Computed values

Mg4CaTe5 [R-3m] by HSE06 => computed least direct gap 2.04 eV, computed band gap with spin-orbit coupling 1.10 eV
Cs2Bi6O3S6Cl2 [C2/m] by r2SCAN+rVV10 => formation energy -1.08 eV per atom
Bi6Rh [R-3m] by r2SCAN+rVV10 => volume 31.3 Å³ per atom
K2Sb4O11 [Pmma] by r2SCAN => density 4.53 g/cm³, energy above competing phases 20 meV/atom, cohesive energy 4.18 eV/atom
Ga2Cs2TeSe3 [P1] by r2SCAN => formation energy -1.09 eV per atom
ReO3-type UO3 by r2SCAN => bulk modulus 162 GPa
HgMo4S8 [Cmc21] by HSE06 => computed least direct gap 1.12 eV, computed band gap with spin-orbit coupling 1.10 eV
Ir3Os12La4As49 [R-3] by PBEsol => bulk modulus 141 GPa
Zr3LaN5(001) slab [Cmcm] by r2SCAN => surface energy 1.47 J/m²
Cu3Si [I4/mmm] by r2SCAN => magnetic moment 0.00 μB per atom
Hf3TiGe7TcF32 [P1] by r2SCAN+rVV10 => shear modulus 14 GPa, Young's modulus 36 GPa
SrZr4C4O [P4/nmm] by r2SCAN => magnetic moment 0.00 μB per atom
CdPb2S3 [P3m1] by r2SCAN+rVV10 => formation energy -0.68 eV per atom
Mg2GeTe4 [Pnma], (100) surface by r2SCAN+rVV10 => surface energy 0.33 J/m²
WC-type MoP by r2SCAN => volume 14.4 Å³ per atom; vs observed: volume 14.35 Å³/atom (diffraction)
Ga2Ru5Hf2 [P-3m1] by r2SCAN => bulk modulus 214 GPa